Computed values

formula; symmetry; system; method; remark; result; measured
rhombohedral CdNiO2; R-3m; -; PBE+U; -; atomic volume 11.5 Å³/atom; -
Co3Ni2Si10; C2/m; -; GGA-PBEsol; -; electronic density of states near the Fermi level (within about 0.4 eV) 0.222 states/eV per atom; -
orthorhombic Ba3O9Ti2Zr; Pmm2; at 1.5 gigapascals; HSE06; -; calculated E_g 3.62 eV; -
tetragonal Lu2MgO4; I4/mmm; at 6 gigapascals; HSE06@PBE; -; calculated E_g 5.25 eV; -
triclinic GeN8Si2SnZn4; P1; under biaxial strain of -3% in the (001) plane, other dimensions fixed; HSE06@PBE; -; calculated direct band gap 3.725 eV; -
rhombohedral BiFe2O6Sc; R3; opposite spins on successive (0001) layers; AM05; -; net spin moment 0.00 μB/atom; -
rhombohedral HgTe2Zn; R3m; -; GGA-PBE; without LO-TO splitting; ω_max(Γ) 163 1/cm; -
orthorhombic HfO6Pb2Sn; Pmm2; -; GGA-PBE; doubtful: it includes the strain energy of another functional's geometry; enthalpy of formation -1.92 eV per atom; -
B27 titanium monosilicide; -; -; GGA-PBE; -; atomic volume 14.9 Å³/atom; -
tetragonal CCrN2Nb3; I4mm; at 6 gigapascals; GGA-PBE; -; "electronic density of states near the Fermi level (within about 0.2 eV) 0.590 states/eV per atom; degree of spin polarisation around E_F 23.68 %; largest atomic spin magnetic moment 2.076 μB"; -
cubic Pb3Sr; Pm-3m; -; GGA-PBEsol; -; bulk elastic modulus 42 GPa; -
monoclinic Al2AsGaInP2Sb; Pm; +0.75% shear, axes [001] and [010]; MS2; -; orientationally averaged effective hole mass (harmonic average) 0.230 m_e; -
tetragonal GaInSe2; P4/mmm; -; SCAN; -; electronic density of states near the Fermi level (within about 0.2 eV) 0.373 states/eV per atom; -
tetragonal CoFe2Pd; P4/mmm; -; GGA-PBEsol; -; net spin moment 1.91 μB/atom; -
rhombohedral CoOTeZn; R3m; under biaxial strain of -0.5% in the (0001) plane; optB86b-vdW; -; "electronic density of states near the Fermi level (within about 0.2 eV) 0.513 states/eV per atom; mean Fermi speed 2.293 10⁵ m/s"; -
VWS2Se2; P3m1; -; LDA; -; "electronic density of states near the Fermi level (within about 0.2 eV) 0.557 states/eV per atom; largest atomic spin magnetic moment 0.000 μB"; -
rhombohedral GaMg2Ni3; R-3m; -; GGA-PBEsol; -; atomic volume 13.4 Å³/atom; -
tetragonal Ga2SeTe; P4_2/mcm; -; GGA-PBEsol; doubtful: it includes the strain energy of another functional's geometry; enthalpy of formation -0.32 eV per atom; -
rhombohedral GeSi3; R3m; -; LDA; -; atomic volume 20.1 Å³/atom; -
rhombohedral FeO3Ti; R3c; -; GGA-PBE; -; largest atomic spin magnetic moment 3.429 μB; FeO3Ti (R-3): ordered moment 4 μB (for Fe, approximate, neutron diffraction)
hexagonal CdHgSe2; P6_3mc; -; Stillinger-Weber (force field); -; "second-order elastic constant C44 22.25 GPa; Poisson's ratio from the Hill-averaged bulk and shear moduli 0.297; polycrystalline longitudinal elastic wave velocity v_l 3.492 km/s; transverse acoustic velocity v_T in polycrystalline form 1.875 km/s; Debye temperature from elastic wave velocities 205.5 K"; -
LaRu2Ge2; I4/mmm; +2% biaxial strain in the (110) plane; GGA-PBEsol; -; calculated E_g 0.00 eV; -
trigonal MgO2Zn; P3m1; -; revPBE; -; calculated direct band gap 1.864 eV; MgO2Zn (alloy, P63mc): band gap 4.5 eV (film)
cubic calcium difluoride; Fm-3m; uniaxial strain ∥ [001]: -0.5%; PBE+D3(BJ); -; "energy relative to the unstrained structure 0.226 meV atom⁻¹; applied uniaxial stress (σ > 0 for tension) -0.708 GPa"; -